GaAlNP(11$\bar{2}$0) surface [R3m, #160], film 3.5 angstroms in thickness
functional: HSEsol
E$_{vac}$ − E$_{CBM}$: 3.13 eV

gallium telluride, freestanding sheet
functional: vdW-DF-cx
E$_{vac}$ − E$_{CBM}$: 3.76 eV

zirconium dioxide(010) surface [Pnma, #62], film 5.1 angstroms in thickness
functional: AM05
E$_{vac}$ − E$_{CBM}$: 2.01 eV
experiment: ZrO2 (phase not stated): electron affinity = 2.5 eV

ordered HfSnSe$_{1.5}$S$_{2.5}$ [Cm, #8], freestanding sheet, 1 monolayer
functional: PBE+D3(BJ)
remark: doubtful
E$_{vac}$ − E$_{CBM}$: 6.10 eV

silver gallium oxide(11$\bar{2}$0) surface [P3m1, #156], film 4.7 angstroms in thickness
functional: DFT-PBEsol
E$_{vac}$ − E$_{CBM}$: 5.05 eV

Sb2Te3, sheet
functional: DFT (r2SCAN)
E$_{vac}$ − E$_{CBM}$: 3.94 eV

BiSbTe3, sheet
functional: DFT (LDA)
E$_{vac}$ − E$_{CBM}$: 4.60 eV

auric sulfide(010) surface [Fdd2, #43], film 10.6 angstroms in thickness
functional: hybrid DFT (HSE06)
remark: doubtful: the step to a band edge, which was taken from another method's bands, may not hold here
E$_{vac}$ − E$_{CBM}$: 4.76 eV

orthorhombic GeS [Pnma], sheet, 1 layer
functional: DFT (r2SCAN)
E$_{vac}$ − E$_{CBM}$: 3.25 eV
experiment: GeS (Pnma): electron affinity = 4.11 eV (photoemission ionisation energy minus band gap)

silver chloride, (001) slab, thickness of about 11 Å, with substitution of the outermost Ag by K
functional: DFT-PBEsol
remark: doubtful
E$_{vac}$ − E$_{CBM}$: 1.52 eV

Ga$_{2}$AlN$_{3}$(11$\bar{2}$0) surface [P3m1, #156], film 6.3 angstroms in thickness
functional: DFT (LDA)
E$_{vac}$ − E$_{CBM}$: 4.21 eV

CdZn$_{2}$S$_{2}$Se(11$\bar{2}$0) surface [P3m1, #156], film 5.9 angstroms in thickness
functional: PBE+D3(BJ)
E$_{vac}$ − E$_{CBM}$: 3.86 eV

CuPt-ordered Ga$_{0.5}$Al$_{0.5}$As(11$\bar{2}$0) surface, film 8.0 angstroms in thickness
functional: DFT-PBEsol
E$_{vac}$ − E$_{CBM}$: 4.21 eV

ordered GeS$_{0.5}$Se$_{0.5}$(010) surface [Cm, #8], film 5.8 angstroms in thickness
functional: DFT-PBEsol
E$_{vac}$ − E$_{CBM}$: 4.22 eV

MoSSe, freestanding sheet
functional: DFT-PBEsol
E$_{vac}$ − E$_{CBM}$: 3.99 eV

BAlAsBi(11$\bar{2}$0) surface [R3m, #160], film 7.9 angstroms in thickness
functional: MS2
E$_{vac}$ − E$_{CBM}$: 4.14 eV

Al$_{2}$CTe(11$\bar{2}$0) surface [R3m, #160], film 9.1 angstroms in thickness
functional: PBE+D3(BJ)
E$_{vac}$ − E$_{CBM}$: 3.94 eV

NaBiS2 [R-3m], (11-20) surface, 8.1 Å film
functional: DFT (r2SCAN)
E$_{vac}$ − E$_{CBM}$: 2.76 eV

SnPtS2Se2 [Pm], sheet, 2 layers
functional: DFT (LDA)
remark: doubtful
E$_{vac}$ − E$_{CBM}$: 5.39 eV

zinc-blende CdTe [F-43m], (110) surface, 9.4 Å film
functional: LAK
E$_{vac}$ − E$_{CBM}$: 3.73 eV
experiment: CdTe (zinc blende, F-43m): electron affinity = 4.3 eV

1T-HfSe2 [P-3m1], sheet, 4 layers
functional: PBE+D3(BJ)
E$_{vac}$ − E$_{CBM}$: 5.09 eV

CdInAlO$_{4}$(11$\bar{2}$0) surface [R3m, #160], film 8.3 angstroms in thickness
functional: PBE+D3
E$_{vac}$ − E$_{CBM}$: 4.55 eV

ordered MoS$_{1.5}$Te$_{0.5}$, freestanding sheet
functional: DFT-PBEsol
remark: doubtful
E$_{vac}$ − E$_{CBM}$: 4.59 eV

ordered In$_{0.5}$Ga$_{0.5}$As$_{0.5}$Sb$_{0.5}$(11$\bar{2}$0) surface [P3m1, #156], film 6.4 angstroms in thickness
functional: DFT-PBEsol
E$_{vac}$ − E$_{CBM}$: 4.59 eV

ordered W$_{0.5}$Mo$_{0.5}$Se$_{1.5}$Te$_{0.5}$, freestanding sheet
functional: DFT-PBE
remark: doubtful
E$_{vac}$ − E$_{CBM}$: 3.94 eV

Ge$_{2}$SiC(11$\bar{2}$0) surface [P3m1, #156], film 3.6 angstroms in thickness
functional: PBE+D3(BJ)
E$_{vac}$ − E$_{CBM}$: 4.37 eV

Si$_{3}$H [P$\bar{3}$m1, #164], freestanding sheet, 1 monolayer
functional: rev-vdW-DF2
E$_{vac}$ − E$_{CBM}$: 3.94 eV

magnesium telluride(001) surface [Fm$\bar{3}$m, #225], film 11.9 angstroms in thickness
functional: PBE+D3
E$_{vac}$ − E$_{CBM}$: 4.24 eV

YAlInN$_{3}$(11$\bar{2}$0) surface [P3m1, #156], film 9.7 angstroms in thickness
functional: DFT (r2SCAN)
E$_{vac}$ − E$_{CBM}$: 3.02 eV

ordered MgS$_{0.5}$Se$_{0.5}$(11$\bar{2}$0) surface [R3m, #160], film 6.1 angstroms in thickness
functional: DFT (LDA)
E$_{vac}$ − E$_{CBM}$: 3.45 eV

Al$_{5}$InN$_{6}$(010) surface [C2/m, #12], film 13.3 angstroms in thickness
functional: DFT-PBE
E$_{vac}$ − E$_{CBM}$: 4.08 eV

Hg3SSeTe [P3m1], (11-20) facet, 8.9-Å-thick slab
functional: PBE+D3(BJ)
E$_{vac}$ − E$_{CBM}$: 4.61 eV